Computed values

AlInGa4P4Sb2 (space group C2, #5) was studied in HSE06, where its average volume per atom equals 24 Å^3/atom.

ordered Sc0.25Al0.75N (space group Amm2, #38) ((010)-plane biaxial strain: -1%) was studied in r²SCAN, where its average volume per atom equals 11 Å^3/atom.

PdSnBi2 (space group Cmmm) was studied in r²SCAN, where its average volume per atom equals 27 Å^3/atom.

Within MACE-MPA-0 (machine-learned potential), ordered Mg0.4Hg0.6O (space group I4/mmm, #139) is found to have an average volume per atom of 14 Å^3/atom.

Within PET-OMat-S (machine-learned potential), the silver lithium antimonide Ag2LiSb (space group P63/mmc, #194) is found to have an average volume per atom of 21 Å^3/atom.

Within GGA-PBEsol, Na2H2I3Br (space group Fmm2, #42) is found to have an average volume per atom of 27 Å^3/atom.

Within PET-OMat-S (machine-learned potential), L10 FePt (space group P4/mmm) (+2% uniaxial strain along [100]) is found to have an average volume per atom of 14 Å^3/atom. Experiment gives unstrained FePt (P4/mmm) a volume of 13.70 Å³/atom (diffraction).

the calcium ruthenium arsenide CaRuAs (space group P-6m2, #187) was studied in SevenNet-l3i5 (machine-learned potential), where its average volume per atom equals 21 Å^3/atom.

the potassium lanthanum tin oxide KLaSn2O6 (space group C2/m, #12) was studied in MACE-MPA-0 (machine-learned potential), where its average volume per atom equals 19 Å^3/atom.

the Ru-Ir compound RuIr3 (space group Pm-3m, #221) was studied in GGA-PBEsol, where its average volume per atom equals 14 Å^3/atom.

Within LDA, YAgSe2 (space group P-3m1) is found to have an average volume per atom of 22 Å^3/atom.

the Pt-Co-Al compound Pt2CoAl (space group P4/mmm, #123) was studied in optPBE-vdW, where its average volume per atom equals 14 Å^3/atom.

Within PET-OMAD-S (machine-learned potential), the Nb-W compound Nb2W5 (space group R-3m, #166) is found to have an average volume per atom of 16 Å^3/atom.

Within BEEF-vdW, the lead mercury zinc selenide PbHg2ZnSe4 (space group Pm, #6) is found to have an average volume per atom of 31 Å^3/atom.

the palladium platinum silicide PdPtSi2 (space group Pmc21, #26) was studied in HSE06, where its average volume per atom equals 15 Å^3/atom.

Within MACE-MPA-0 (machine-learned potential), CdSnSiO5 (space group C2/c, #15) is found to have an average volume per atom of 13 Å^3/atom.

the potassium rubidium bismuth fluoride K2RbBiF6 (space group R3, #146) was studied in LDA, where its average volume per atom equals 19 Å^3/atom.

SnSiC (space group Imm2, #44) was studied in HSE06, where its average volume per atom equals 17 Å^3/atom.

the La-Ag-Al compound La2Ag2Al (space group Immm, #71) was studied in LDA, where its average volume per atom equals 24 Å^3/atom.

ordered AlP0.25As0.25Sb0.5 (space group Cm, #8) was studied in TM, where its average volume per atom equals 25 Å^3/atom.

the Mg-Zr-Rh compound MgZrRh (space group P4/nmm, #129) was studied in PET-OMat-S (machine-learned potential), where its average volume per atom equals 18 Å^3/atom.

Within PET-OMAD-S (machine-learned potential), Ag2Ga2GeO6 (space group C2/m) (at 12 GPa) is found to have an average volume per atom of 11 Å^3/atom.

Within OFR2, the Rh-Cu-Ga compound RhCu2Ga (space group P4/mmm, #123) (+1% uniaxial strain parallel to [110]) is found to have an average volume per atom of 13 Å^3/atom.

Within GGA-PBEsol, the Ba-Au-Ga compound Ba2Au3Ga (space group Pmm2, #25) is found to have an average volume per atom of 27 Å^3/atom.

Within SevenNet-l3i5 (machine-learned potential), the Ti-Mo-Al compound Ti4MoAl3 (space group P4/mmm, #123) is found to have an average volume per atom of 16 Å^3/atom.

Within rVV10, BiSbS2F2 (space group Pmn21, #31) is found to have an average volume per atom of 19 Å^3/atom.

Cu2GeSe3 (space group P31m, #157) was studied in r²SCAN, where its average volume per atom equals 22 Å^3/atom. Measurements on Cu2GeSe3 (Cc) find a volume of 21.48 Å³/atom (293 K, diffraction).

GeSiO3 (space group R-3, #148) was studied in PET-OMat-S (machine-learned potential), where its average volume per atom equals 14 Å^3/atom.

Within r²SCAN, the La-Pd-Zn compound La2PdZn (space group Amm2, #38) is found to have an average volume per atom of 27 Å^3/atom.

L1₂-ordered Pt3Ag (-1% uniaxial strain parallel to [110]) was studied in GGA-PBEsol, where its average volume per atom equals 15 Å^3/atom. Measurements on unstrained Pt3Ag (Pm-3m) find a volume of 14.83 Å³/atom (diffraction).

Within GGA-PBEsol, the Hf-Li-Al compound Hf3LiAl2 (space group P4/mmm, #123) is found to have an average volume per atom of 18 Å^3/atom.

Within HSE06, epsilon-FeSi (space group P213) (+1% biaxial strain in the (001) plane) is found to have an average volume per atom of 11 Å^3/atom.